Relaxed structures from a DFT study of Ba on Ca's site in CaF2 (Fm-3m)

They can include metastable forms and reference structures, such as a clean host or a free molecule. Learned potentials proposed many of the starting structures, and made any amorphous part.

A periodic cell (BaCa19F40), relaxed in HSE06:
60
Lattice="-2.7192 5.4383 8.1575 8.1575 5.4383 2.7192 -8.1575 5.4383 -2.7192" pbc="T T T"
F -6.694 6.904 -1.247
Ba 0.002 0.001 0.001
Ca -2.755 2.76 -0.004
Ca -5.42 5.44 0.046
Ca 0.003 5.44 0.001
Ca -2.753 8.119 -0.003
F -1.361 4.096 1.347
F -1.362 6.781 1.347
F -4.083 4.084 1.358
F 1.348 4.098 1.363
F 4.062 4.09 1.364
F -6.805 6.798 1.396
F -4.082 6.794 1.358
F 1.346 6.782 1.364
F 4.062 6.787 1.363
F -4.113 9.519 1.352
F -1.47 9.413 1.463
F 1.464 9.413 1.472
Ca -2.71 5.439 2.712
Ca 2.713 5.44 2.71
Ca -5.438 8.158 2.719
Ca -2.763 10.877 2.738
Ca -0.002 2.76 2.755
Ca -0.003 8.118 2.754
F -4.07 6.798 4.044
F -9.403 9.412 3.977
F -1.361 4.092 4.061
F 1.359 4.085 4.084
F -1.362 6.787 4.062
F 1.358 6.794 4.085
F 4.044 6.799 4.072
F -6.762 9.517 4.088
F -4.076 9.522 4.075
F -1.356 9.53 4.096
F 1.351 9.517 4.115
F -4.076 12.233 4.075
F -1.355 12.226 4.096
F 6.687 6.905 4.183
Ca 0.045 5.438 5.42
Ca -2.714 8.199 5.405
Ca 2.72 8.159 5.438
Ca -5.429 10.876 5.448
Ca -0.008 10.878 5.447
Ca -2.712 13.557 5.405
F -4.181 6.904 6.687
F -1.246 6.904 6.695
F 1.396 6.799 6.807
F -6.78 9.53 6.795
F -4.065 9.535 6.797
F -1.356 9.534 6.81
F 1.365 9.522 6.801
F 4.088 9.517 6.764
F -6.779 12.225 6.795
F -4.065 12.22 6.796
F -1.355 12.22 6.811
F 1.366 12.233 6.8
Ca 2.701 10.878 8.115
Ca 0.035 8.199 8.163
Ca 0.035 13.554 8.163
F 3.977 9.413 9.406

A periodic cell (BaCa19F40, charge -1, net moment 1 μB), relaxed in HSE06 with forces of up to 0.12 eV/Å left:
60
Lattice="-2.7192 5.4383 8.1575 8.1575 5.4383 2.7192 -8.1575 5.4383 -2.7192" pbc="T T T"
F -3.985 4.03 -1.306
F -3.985 6.854 -1.307
F -6.741 6.999 -1.148
Ca -5.409 5.441 -0.067
Ca -2.715 2.727 0.005
Ca -2.716 8.154 0.005
F -4.072 4.088 1.349
F -1.361 4.1 1.339
F -4.072 6.795 1.349
F -1.361 6.783 1.339
F -4.099 9.523 1.344
F 1.343 4.116 1.361
F 4.06 4.094 1.368
F -6.806 6.795 1.422
F 1.342 6.768 1.359
F 4.06 6.788 1.367
F -1.44 9.425 1.47
F 1.412 9.324 1.57
Ca -2.717 5.441 2.702
Ca 2.699 5.443 2.697
Ca -5.428 8.136 2.692
Ca -2.746 10.881 2.727
Ca -0.016 2.788 2.782
Ca -0.015 8.093 2.785
F -9.464 9.319 3.88
F -1.388 4.101 4.04
F -4.083 6.797 4.041
F -1.389 6.782 4.039
F -6.695 9.454 4.024
F -4.071 9.533 4.05
F 1.355 4.095 4.087
F 1.355 6.787 4.088
F 4.059 6.798 4.063
F -1.356 9.536 4.101
F 1.351 9.527 4.14
F -4.071 12.227 4.051
F -1.355 12.224 4.101
F 6.721 6.893 4.186
Ca -2.745 8.225 5.39
Ca 2.729 8.185 5.41
Ba -10.739 10.889 5.44
Ca -5.524 10.88 5.437
Ca -2.745 13.534 5.388
Ca 0.04 5.443 5.535
Ca 0.005 10.879 5.473
F -1.304 7.006 6.596
F -4.157 6.89 6.696
F 1.463 6.868 6.744
F -4.061 9.542 6.782
F 1.367 9.527 6.821
F 4.074 9.524 6.76
F -1.354 9.554 6.814
F -4.061 12.218 6.783
F -1.354 12.208 6.815
F 1.365 12.233 6.82
Ca -2.703 10.879 8.144
Ca 2.69 10.881 8.14
Ca 0.035 8.103 8.162
Ca 0.037 13.658 8.164
F 3.998 9.429 9.414

A periodic cell (BaCa19F40, charge -2, net moment 2 μB), relaxed in HSE06 with forces of up to 0.15 eV/Å left:
60
Lattice="-2.7192 5.4383 8.1575 8.1575 5.4383 2.7192 -8.1575 5.4383 -2.7192" pbc="T T T"
F -3.966 4.022 -1.298
F -3.965 6.856 -1.298
F -6.76 6.974 -1.164
Ca -5.391 5.439 -0.092
Ca -2.728 2.624 0.005
Ca 0.001 5.439 0
Ca -2.728 8.255 0.005
F -4.079 4.092 1.339
F -1.37 4.108 1.333
F -4.079 6.786 1.339
F -1.37 6.77 1.333
F 1.328 4.115 1.38
F -6.798 6.79 1.417
F 1.328 6.763 1.38
F -4.181 9.447 1.408
F -1.385 9.338 1.554
F 1.397 9.342 1.555
Ca -2.753 10.878 2.613
Ca -2.728 5.439 2.681
Ca 2.784 5.439 2.706
Ca -5.437 8.1 2.719
Ca 0.01 2.811 2.796
Ca 0.01 8.067 2.796
F -9.491 9.336 3.884
F -1.386 4.102 4.039
F -4.076 6.79 4.023
F -1.386 6.776 4.039
F -6.693 9.446 4.031
F -4.063 9.538 4.048
F -4.063 12.217 4.048
F 1.345 4.1 4.112
F 1.345 6.778 4.112
F 3.977 6.869 4.127
F -1.331 9.54 4.12
F 1.359 9.527 4.136
F -1.331 12.214 4.12
F 6.772 6.978 4.273
Ca -2.727 8.25 5.363
Ca 2.721 8.217 5.438
Ba -10.863 10.879 5.441
Ca -2.727 13.505 5.363
Ca -5.504 10.877 5.453
Ca 0.011 10.877 5.478
Ca 0.034 5.439 5.55
F -4.116 6.972 6.606
F -1.333 6.98 6.603
F 1.465 6.871 6.75
F 4.081 9.527 6.743
F -1.347 9.546 6.825
F 1.361 9.529 6.82
F -4.045 9.553 6.779
F -4.045 12.202 6.779
F -1.347 12.209 6.825
F 1.362 12.226 6.82
Ca 0.009 8.057 8.154
Ca 2.672 10.877 8.247
Ca 0.009 13.697 8.154
F 4.042 9.344 9.325
F 1.248 9.461 9.456
F 1.249 12.294 9.457

A periodic cell (BaCa19F40, charge +1, net moment 1 μB), relaxed in HSE06 with forces of up to 0.19 eV/Å left:
60
Lattice="-2.7192 5.4383 8.1575 8.1575 5.4383 2.7192 -8.1575 5.4383 -2.7192" pbc="T T T"
F -4.29 6.796 -1.356
F -4.047 4.112 -1.33
F -6.201 6.808 -1.344
Ca -2.717 2.735 -0.006
Ca -0.055 5.448 0.004
Ca -2.744 8.191 0.071
Ca -5.41 5.244 0.196
F 1.313 3.987 1.328
F -6.838 6.771 1.261
F -4.094 6.753 1.324
F -4.117 9.509 1.348
F -4.051 4.008 1.423
F -1.381 4.125 1.364
F 1.344 6.73 1.369
F -1.372 6.811 1.362
F -1.446 9.449 1.462
F 1.463 9.392 1.501
Ca 2.718 5.424 2.704
Ca -2.717 5.451 2.737
Ca -5.455 8.142 2.684
Ca -2.737 10.885 2.737
Ca -0.071 2.837 2.812
Ca -0.005 8.098 2.767
F -4.094 6.803 4.027
F -9.399 9.423 3.986
F -4.08 9.501 4.039
F -1.384 4.12 4.094
F 1.345 4.083 4.078
F -1.362 6.792 4.075
F 1.385 6.774 4.104
F 4.097 6.771 4.06
F -6.769 9.505 4.077
F -1.357 9.54 4.082
F -4.067 12.201 4.089
F -1.382 12.273 4.108
F 6.805 6.925 4.193
F 1.341 9.463 4.154
Ca 0.046 5.453 5.434
Ca -2.723 8.2 5.38
Ca -5.41 10.79 5.38
Ca -0.042 10.923 5.406
Ca -2.761 13.574 5.427
Ca 2.746 8.11 5.471
Ba -10.827 10.898 5.452
F -4.154 6.891 6.692
F -1.244 6.957 6.7
F 1.391 9.588 6.747
F -4.061 9.528 6.778
F 4.08 9.511 6.802
F -1.376 9.609 6.762
F -4.315 12.216 6.809
F -1.461 12.247 6.82
F 1.323 12.248 6.752
F 1.402 6.817 6.861
Ca 0.036 8.369 7.986
Ca 2.712 10.902 8.113
Ca 0.018 13.541 8.159
F 4.002 9.445 9.467
F 1.343 9.505 9.488
F 1.345 12.23 9.505

A periodic cell (BaCa19F40, charge -4), relaxed in HSE06 with forces of up to 0.26 eV/Å left:
60
Lattice="-2.7192 5.4383 8.1575 8.1575 5.4383 2.7192 -8.1575 5.4383 -2.7192" pbc="T T T"
Ba -8.008 5.447 -2.528
F -6.364 7.194 -0.911
Ca -2.623 2.74 -0.028
Ca -5.423 5.446 -0.006
Ca -2.624 8.153 -0.028
F -1.414 4.162 1.341
F -1.415 6.731 1.342
F -4.054 4.077 1.358
F 4.036 4.097 1.385
F 1.353 4.199 1.376
F 1.354 6.695 1.379
F -4.054 6.814 1.359
F 4.037 6.793 1.385
F -4.184 9.54 1.374
F -1.676 9.423 1.528
F -6.756 6.837 1.567
F 1.784 9.143 1.801
Ca -0.031 2.668 2.634
Ca -0.031 8.221 2.636
Ca -2.723 5.445 2.708
Ca 2.697 5.445 2.711
Ca -5.41 8.164 2.708
Ca -2.719 10.884 2.823
F -9.353 9.437 3.773
F -1.383 4.095 3.968
F 1.328 4.077 4.042
F -4.089 6.795 4.04
F -1.383 6.795 3.968
F 1.326 6.815 4.043
F -6.7 9.492 3.987
F 3.971 6.788 4.093
F -4.083 9.514 4.089
F -4.085 12.253 4.088
F 6.476 6.909 4.249
F -1.432 9.471 4.189
F -1.433 12.295 4.191
F 1.402 9.492 4.283
Ca 0.064 5.445 5.38
Ca 2.747 8.166 5.427
Ca -5.541 10.884 5.418
Ca 0.004 10.883 5.36
Ca -2.732 8.177 5.536
Ca -2.732 13.592 5.534
F -1.198 6.892 6.49
F -4.236 6.814 6.637
F 1.456 6.838 6.706
F -4.058 9.599 6.724
F -4.057 12.17 6.722
F -6.604 9.473 6.814
F 4.068 9.535 6.759
F -1.291 9.59 6.776
F -1.289 12.178 6.776
F -6.6 12.294 6.814
F 1.359 9.508 6.859
F 1.36 12.261 6.86
Ca -2.688 10.885 8.146
Ca 2.623 10.884 8.13
Ca -0.081 8.106 8.155
Ca -0.077 13.661 8.155
F 3.921 9.516 9.357

A periodic cell (BaCa19F40, charge -3, net moment 1 μB), relaxed in HSE06 with forces of up to 0.13 eV/Å left:
60
Lattice="-2.7192 5.4383 8.1575 8.1575 5.4383 2.7192 -8.1575 5.4383 -2.7192" pbc="T T T"
F -3.982 6.877 -1.324
F -6.655 7.091 -1.202
Ca -2.718 2.746 -0.018
Ca -5.48 5.477 -0.045
Ca -2.644 8.126 -0.009
Ba 0.131 10.745 0.139
F -4.054 4.096 1.347
F -1.362 4.096 1.312
F 1.321 4.123 1.36
F 4.031 4.113 1.383
F -1.415 6.702 1.383
F 1.377 6.664 1.394
F -4.071 6.812 1.363
F 4.062 6.802 1.366
F -4.179 9.551 1.358
F -6.754 6.888 1.469
F -1.68 9.367 1.546
F 1.777 9.127 1.776
Ca -2.715 5.433 2.705
Ca 2.687 5.438 2.716
Ca -5.402 8.183 2.703
Ca -0.011 8.204 2.678
Ca -0.032 2.71 2.758
Ca -2.665 10.918 2.781
F -9.356 9.381 3.756
F -1.394 4.12 3.978
F -1.377 6.806 4.048
F -6.683 9.498 3.989
F 1.315 4.114 4.068
F -4.075 6.812 4.06
F 1.355 6.818 4.084
F 4.047 6.808 4.075
F 6.645 6.945 4.139
F -4.061 9.54 4.081
F -4.079 12.252 4.072
F -1.41 9.495 4.204
F -1.423 12.318 4.167
F 1.421 9.508 4.277
Ca -2.732 8.187 5.448
Ca 2.763 8.181 5.425
Ca -5.538 10.877 5.421
Ca 0.019 10.882 5.367
Ca 0.034 5.487 5.467
Ca -2.757 13.568 5.531
F -4.149 6.857 6.73
F -1.311 6.948 6.657
F 1.447 6.886 6.737
F -4.116 12.136 6.725
F -6.606 9.496 6.805
F -4.009 9.518 6.789
F -1.327 9.533 6.836
F 4.074 9.544 6.763
F -1.29 12.142 6.755
F 1.384 12.262 6.814
F 1.378 9.548 6.86
Ca 2.667 10.919 8.146
Ca -0.055 13.648 8.134
Ca 0.03 8.148 8.155
Ca -2.69 10.947 8.156
F 3.899 9.486 9.36

A periodic cell (BaCa19F40, charge -2), relaxed in HSE06:
60
Lattice="-2.7192 5.4383 8.1575 8.1575 5.4383 2.7192 -8.1575 5.4383 -2.7192" pbc="T T T"
F -3.924 3.981 -1.261
F -3.925 6.911 -1.26
F -6.771 7.042 -1.1
Ca -5.395 5.446 -0.179
Ca -2.684 2.702 0.028
Ca -2.683 8.19 0.027
F -4.056 4.094 1.346
F -1.355 4.109 1.339
F -4.055 6.798 1.345
F -1.355 6.782 1.34
F -4.087 9.534 1.344
F 1.329 4.129 1.38
F 4.059 4.103 1.385
F -6.816 6.802 1.445
F 1.329 6.762 1.38
F 4.059 6.788 1.384
F -1.419 9.427 1.505
F 1.385 9.288 1.621
Ca -2.72 5.445 2.701
Ca 2.69 5.447 2.695
Ca -5.412 8.117 2.667
Ca -2.739 10.884 2.738
Ca -0.023 2.81 2.817
Ca -0.022 8.081 2.817
F -9.497 9.288 3.847
F -1.417 4.102 4.03
F -4.092 6.796 4.04
F -1.417 6.791 4.031
F -6.642 9.404 3.989
F -4.059 9.533 4.037
F -4.058 12.236 4.037
F 1.358 4.103 4.096
F 1.356 6.788 4.097
F 4.071 6.796 4.064
F -1.354 9.546 4.126
F -1.355 12.222 4.126
F 6.739 6.902 4.223
F 1.34 9.528 4.165
Ca -2.764 8.245 5.388
Ca 2.746 8.213 5.386
Ba -10.701 10.885 5.446
Ca -5.616 10.885 5.437
Ca -2.762 13.524 5.388
Ca 0.014 10.885 5.503
Ca 0.047 5.444 5.662
F -1.339 7.042 6.565
F -4.153 6.899 6.69
F 1.516 6.925 6.707
F -4.05 9.549 6.788
F 1.373 9.533 6.833
F 4.065 9.534 6.759
F -1.35 9.561 6.828
F -4.05 12.22 6.788
F -1.35 12.207 6.829
F 1.373 12.235 6.834
Ca -2.689 10.884 8.142
Ca 0.039 8.017 8.168
Ca 2.672 10.883 8.162
Ca 0.038 13.752 8.17
F 4.005 9.432 9.409

A periodic cell (BaCa19F40), relaxed in DD-RSH-CAM:
60
Lattice="-2.7192 5.4383 8.1575 8.1575 5.4383 2.7192 -8.1575 5.4383 -2.7192" pbc="T T T"
F -6.694 6.904 -1.247
Ba 0.002 0.001 0.001
Ca -2.755 2.76 -0.004
Ca -5.42 5.44 0.046
Ca 0.003 5.44 0.001
Ca -2.753 8.119 -0.003
F -1.361 4.096 1.347
F -1.362 6.781 1.347
F -4.083 4.084 1.358
F 1.348 4.098 1.363
F 4.062 4.09 1.364
F -6.805 6.798 1.396
F -4.082 6.794 1.358
F 1.346 6.782 1.364
F 4.062 6.787 1.363
F -4.113 9.519 1.352
F -1.47 9.413 1.463
F 1.464 9.413 1.472
Ca -2.71 5.439 2.712
Ca 2.713 5.44 2.71
Ca -5.438 8.158 2.719
Ca -2.763 10.877 2.738
Ca -0.002 2.76 2.755
Ca -0.003 8.118 2.754
F -4.07 6.798 4.044
F -9.403 9.412 3.977
F -1.361 4.092 4.061
F 1.359 4.085 4.084
F -1.362 6.787 4.062
F 1.358 6.794 4.085
F 4.044 6.799 4.072
F -6.762 9.517 4.088
F -4.076 9.522 4.075
F -1.356 9.53 4.096
F 1.351 9.517 4.115
F -4.076 12.233 4.075
F -1.355 12.226 4.096
F 6.687 6.905 4.183
Ca 0.045 5.438 5.42
Ca -2.714 8.199 5.405
Ca 2.72 8.159 5.438
Ca -5.429 10.876 5.448
Ca -0.008 10.878 5.447
Ca -2.712 13.557 5.405
F -4.181 6.904 6.687
F -1.246 6.904 6.695
F 1.396 6.799 6.807
F -6.78 9.53 6.795
F -4.065 9.535 6.797
F -1.356 9.534 6.81
F 1.365 9.522 6.801
F 4.088 9.517 6.764
F -6.779 12.225 6.795
F -4.065 12.22 6.796
F -1.355 12.22 6.811
F 1.366 12.233 6.8
Ca 2.701 10.878 8.115
Ca 0.035 8.199 8.163
Ca 0.035 13.554 8.163
F 3.977 9.413 9.406

A periodic cell (BaCa19F40, charge -1, net moment 1 μB), relaxed in DD-RSH-CAM with forces of up to 0.15 eV/Å left:
60
Lattice="-2.7192 5.4383 8.1575 8.1575 5.4383 2.7192 -8.1575 5.4383 -2.7192" pbc="T T T"
F -3.979 4.026 -1.301
F -3.98 6.858 -1.302
F -6.743 7.007 -1.139
Ca -5.406 5.442 -0.064
Ca -2.716 2.73 0.006
Ca -2.719 8.15 0.006
F -1.362 4.101 1.339
F -1.362 6.782 1.338
F -4.099 9.524 1.344
F -4.073 4.088 1.351
F 1.342 4.121 1.363
F 4.061 4.096 1.368
F -6.807 6.797 1.427
F -4.073 6.795 1.352
F 1.341 6.764 1.361
F 4.06 6.787 1.369
F -1.445 9.423 1.471
F 1.411 9.316 1.578
Ca -2.717 5.441 2.702
Ca 2.698 5.442 2.696
Ca -5.428 8.136 2.692
Ca -2.748 10.881 2.731
Ca -0.016 2.789 2.781
Ca -0.016 8.091 2.785
F -9.466 9.311 3.871
F -1.388 4.098 4.032
F -4.082 6.798 4.039
F -1.39 6.784 4.032
F -6.688 9.451 4.019
F 1.354 4.095 4.086
F 1.355 6.787 4.086
F 4.058 6.798 4.063
F -4.066 9.531 4.05
F -1.358 9.535 4.101
F 1.351 9.525 4.146
F -4.067 12.228 4.051
F -1.357 12.225 4.102
F 6.713 6.895 4.189
Ca -2.744 8.226 5.39
Ca 2.729 8.185 5.411
Ba -10.745 10.891 5.439
Ca -5.523 10.879 5.439
Ca -2.744 13.533 5.386
Ca 0.043 5.442 5.532
Ca 0.005 10.88 5.473
F -1.305 7.013 6.587
F -4.164 6.893 6.693
F 1.47 6.872 6.74
F -4.058 9.542 6.782
F 1.367 9.529 6.821
F 4.075 9.524 6.759
F -1.354 9.558 6.813
F -4.058 12.218 6.783
F -1.354 12.204 6.814
F 1.367 12.231 6.82
Ca -2.702 10.878 8.144
Ca 2.688 10.881 8.137
Ca 0.036 8.107 8.162
Ca 0.04 13.655 8.163
F 3.994 9.426 9.413

A periodic cell (BaCa19F40, charge -2, net moment 2 μB), relaxed in DD-RSH-CAM:
60
Lattice="-2.7192 5.4383 8.1575 8.1575 5.4383 2.7192 -8.1575 5.4383 -2.7192" pbc="T T T"
F -3.958 4.021 -1.295
F -3.958 6.857 -1.294
F -6.755 6.982 -1.157
Ca -5.387 5.439 -0.09
Ca -2.73 2.624 0.006
Ca 0.001 5.439 0.001
Ca -2.73 8.255 0.006
F -4.082 4.093 1.337
F -1.374 4.108 1.331
F -4.082 6.785 1.337
F -1.374 6.77 1.331
F 1.323 4.119 1.385
F -6.798 6.791 1.421
F 1.323 6.759 1.385
F -4.188 9.444 1.41
F -1.39 9.329 1.567
F 1.402 9.335 1.563
Ca -2.757 10.877 2.613
Ca -2.729 5.439 2.68
Ca 2.782 5.439 2.704
Ca -5.437 8.099 2.72
Ca 0.011 2.811 2.797
Ca 0.011 8.068 2.797
F -9.484 9.329 3.873
F -1.386 4.102 4.034
F -4.077 6.791 4.019
F -1.386 6.776 4.034
F -6.687 9.444 4.03
F -4.058 9.542 4.046
F -4.058 12.213 4.045
F 1.341 4.104 4.114
F 1.341 6.775 4.114
F 3.97 6.872 4.129
F -1.331 9.54 4.124
F 1.36 9.526 4.14
F -1.331 12.214 4.124
F 6.767 6.987 4.286
Ca -2.728 8.249 5.362
Ca 2.72 8.218 5.439
Ca -2.728 13.506 5.362
Ca 0.039 5.439 5.547
Ca -5.499 10.878 5.455
Ca 0.011 10.877 5.479
F -4.12 6.982 6.596
F -1.327 6.987 6.592
F 1.471 6.873 6.749
F 4.08 9.526 6.738
F -1.343 9.546 6.828
F 1.364 9.531 6.821
F -4.041 9.557 6.774
F -4.04 12.198 6.774
F -1.343 12.209 6.828
F 1.364 12.224 6.822
Ba -2.716 5.438 8.157
Ca 0.013 8.062 8.153
Ca 2.67 10.877 8.249
Ca 0.012 13.693 8.153
F 4.038 9.335 9.316
F 1.24 9.459 9.453
F 1.24 12.296 9.453

A periodic cell (BaCa19F40, charge -3, net moment 3 μB), relaxed in DD-RSH-CAM with forces of up to 0.20 eV/Å left:
60
Lattice="-2.7192 5.4383 8.1575 8.1575 5.4383 2.7192 -8.1575 5.4383 -2.7192" pbc="T T T"
F -3.976 6.878 -1.324
F -6.646 7.111 -1.194
Ca -2.725 2.75 -0.016
Ca -5.489 5.475 -0.044
Ca -2.651 8.122 -0.008
Ba 0.149 10.738 0.154
F -4.057 4.1 1.346
F -1.363 4.096 1.309
F 1.319 4.127 1.361
F 4.026 4.114 1.383
F -1.42 6.699 1.377
F 1.375 6.655 1.396
F -4.077 6.809 1.359
F 4.061 6.801 1.366
F -4.192 9.549 1.36
F -6.756 6.891 1.478
F -1.698 9.361 1.55
F 1.809 9.094 1.808
Ca -2.718 5.434 2.703
Ca 2.688 5.439 2.72
Ca -5.403 8.182 2.706
Ca -0.009 8.205 2.677
Ca -0.03 2.713 2.76
Ca -2.669 10.917 2.782
F -9.351 9.374 3.735
F -1.392 4.121 3.964
F -1.374 6.808 4.038
F -6.676 9.503 3.986
F 1.311 4.116 4.067
F -4.076 6.812 4.058
F 1.351 6.818 4.084
F 4.043 6.808 4.077
F 6.634 6.954 4.141
F -4.058 9.542 4.079
F -4.075 12.251 4.069
F -1.412 9.501 4.208
F -1.426 12.319 4.168
F 1.421 9.511 4.294
Ca -2.732 8.191 5.439
Ca 2.764 8.179 5.426
Ca -5.53 10.879 5.42
Ca 0.017 10.884 5.372
Ca 0.038 5.488 5.462
Ca -2.756 13.564 5.521
F -1.308 6.957 6.642
F -4.154 6.862 6.726
F 1.452 6.886 6.737
F -4.113 12.135 6.72
F -6.594 9.5 6.804
F -4.003 9.515 6.788
F -1.325 9.534 6.839
F 4.073 9.543 6.757
F -1.289 12.14 6.756
F 1.381 12.265 6.821
F 1.375 9.549 6.867
Ca 2.663 10.919 8.142
Ca -0.053 13.648 8.139
Ca 0.032 8.15 8.156
Ca -2.691 10.94 8.155
F 3.891 9.48 9.349

A periodic cell (BaCa19F40, charge -4, net moment 2 μB), relaxed in DD-RSH-CAM with forces of up to 0.12 eV/Å left:
60
Lattice="-2.7192 5.4383 8.1575 8.1575 5.4383 2.7192 -8.1575 5.4383 -2.7192" pbc="T T T"
F -5.65 7.853 -0.187
Ca -2.825 2.759 -0.033
Ca -5.524 5.504 -0.02
Ca -2.834 8.136 -0.008
F -1.421 4.111 1.242
F 1.252 4.153 1.302
F 1.308 6.624 1.344
F -1.427 6.745 1.266
F -4.071 4.109 1.37
F 4.055 4.167 1.372
F -4.035 6.758 1.424
F 4.038 6.758 1.388
F -4.188 9.59 1.391
F -1.693 9.386 1.472
F -6.897 6.789 1.642
F 2.287 8.723 2.292
Ca -5.469 8.16 2.623
Ca 0.101 8.252 2.613
Ca 0.136 2.612 2.685
Ca -2.687 5.423 2.663
Ca 2.638 5.404 2.691
Ca -2.717 10.902 2.732
F -9.4 9.413 3.738
F -1.393 4.063 3.923
F -1.386 6.813 3.936
F -4.098 6.799 4.029
F -6.717 9.525 3.966
F -4.074 9.518 4.025
F -4.084 12.262 4.016
F 1.268 4.138 4.083
F 1.3 6.793 4.065
F 3.959 6.793 4.073
F 6.505 6.938 4.137
F -1.431 9.528 4.14
F -1.431 12.24 4.135
F 1.266 9.536 4.36
Ca -5.436 10.876 5.343
Ca 0.015 5.475 5.409
Ca -2.733 8.182 5.386
Ca 2.679 8.186 5.373
Ca -2.728 13.575 5.416
Ca -0.064 10.862 5.498
F -1.305 6.917 6.507
F -4.247 6.917 6.635
F 1.423 6.825 6.708
F -6.527 9.508 6.655
F -3.989 9.545 6.703
F 4.06 9.54 6.728
F -6.534 12.238 6.691
F -4.005 12.166 6.678
F -1.355 9.521 6.812
F -1.343 12.202 6.787
F 1.339 9.51 6.907
F 1.336 12.269 6.901
Ca -2.745 10.894 8.114
Ca 2.64 10.896 8.12
Ba -2.717 16.279 8.15
Ca -0.037 8.065 8.336
Ca -0.083 13.688 8.273
F 3.865 9.365 9.307

A periodic cell (BaCa19F40, charge +1, net moment 1 μB), relaxed in DD-RSH-CAM:
60
Lattice="-2.7192 5.4383 8.1575 8.1575 5.4383 2.7192 -8.1575 5.4383 -2.7192" pbc="T T T"
F -6.172 6.791 -1.36
F -4.298 6.797 -1.357
F -4.044 4.122 -1.331
Ca -2.723 2.737 -0.004
Ca -0.055 5.448 0.001
Ca -2.724 8.204 0.085
Ca -5.425 5.248 0.195
F 1.309 3.991 1.331
F -6.838 6.774 1.269
F -4.089 6.757 1.312
F -4.113 9.509 1.349
F -4.056 4.012 1.421
F -1.387 4.129 1.36
F 1.344 6.726 1.37
F -1.368 6.815 1.362
F 1.464 9.383 1.503
F -1.438 9.458 1.467
Ca -2.72 5.448 2.735
Ca 2.718 5.427 2.708
Ca -5.455 8.142 2.686
Ca -2.737 10.891 2.74
Ca -0.078 2.841 2.814
Ca -0.002 8.096 2.772
F -4.096 6.8 4.021
F -9.396 9.424 3.986
F -4.071 9.497 4.033
F -1.387 4.122 4.094
F 1.347 4.082 4.078
F -1.365 6.79 4.068
F 1.382 6.773 4.109
F 4.093 6.771 4.063
F -6.765 9.503 4.073
F -1.356 9.543 4.083
F -4.067 12.202 4.089
F -1.379 12.273 4.11
F 6.796 6.929 4.195
F 1.336 9.462 4.158
Ca 0.045 5.452 5.434
Ca -2.72 8.198 5.376
Ca -5.393 10.777 5.367
Ba -10.82 10.9 5.446
Ca -0.042 10.918 5.412
Ca -2.757 13.575 5.424
Ca 2.743 8.115 5.469
F -4.158 6.891 6.69
F -1.244 6.959 6.688
F -4.061 9.523 6.774
F 4.076 9.508 6.804
F -1.379 9.611 6.764
F 1.388 9.586 6.753
F -4.323 12.215 6.813
F -1.462 12.249 6.821
F 1.322 12.248 6.755
F 1.407 6.817 6.87
Ca 0.02 8.368 7.99
Ca 2.71 10.901 8.11
Ca 0.017 13.54 8.158
F 3.999 9.44 9.463
F 1.346 9.497 9.494
F 1.345 12.228 9.506

A periodic cell (BaCa19F40, charge -2), relaxed in DD-RSH-CAM:
60
Lattice="-2.7192 5.4383 8.1575 8.1575 5.4383 2.7192 -8.1575 5.4383 -2.7192" pbc="T T T"
F -3.914 3.972 -1.251
F -3.914 6.919 -1.251
F -6.771 7.055 -1.086
Ca -5.388 5.446 -0.191
Ca -2.682 2.703 0.031
Ca -2.682 8.188 0.031
F -4.057 4.092 1.349
F -1.36 4.107 1.34
F -4.057 6.799 1.349
F -1.36 6.784 1.341
F -4.088 9.531 1.347
F 1.327 4.134 1.38
F 4.057 4.106 1.384
F 1.327 6.757 1.381
F 4.057 6.785 1.384
F -6.821 6.806 1.451
F -1.429 9.427 1.506
F 1.386 9.275 1.633
Ca -2.723 5.446 2.702
Ca 2.689 5.446 2.696
Ca -5.411 8.111 2.667
Ca -2.739 10.884 2.742
Ca -0.025 2.816 2.82
Ca -0.025 8.076 2.82
F -9.494 9.277 3.828
F -1.426 4.096 4.022
F -4.095 6.796 4.042
F -1.426 6.795 4.022
F -6.625 9.398 3.981
F -4.054 9.533 4.033
F -4.054 12.235 4.033
F 1.359 4.103 4.095
F 1.36 6.789 4.095
F 4.07 6.799 4.066
F -1.358 9.546 4.122
F -1.358 12.222 4.122
F 6.729 6.903 4.225
F 1.337 9.524 4.17
Ca -2.767 8.247 5.384
Ca 2.747 8.219 5.386
Ba -10.689 10.883 5.445
Ca -5.626 10.884 5.444
Ca -2.767 13.521 5.384
Ca 0.015 10.884 5.5
Ca 0.06 5.446 5.669
F -1.337 7.053 6.548
F -4.161 6.901 6.692
F 1.533 6.933 6.7
F -4.044 9.546 6.79
F 1.369 9.538 6.838
F 4.062 9.534 6.761
F -1.351 9.566 6.825
F -4.045 12.223 6.79
F -1.35 12.202 6.826
F 1.369 12.23 6.838
Ca -2.692 10.884 8.144
Ca 0.045 8.01 8.166
Ca 2.672 10.884 8.159
Ca 0.045 13.759 8.166
F 3.996 9.429 9.41
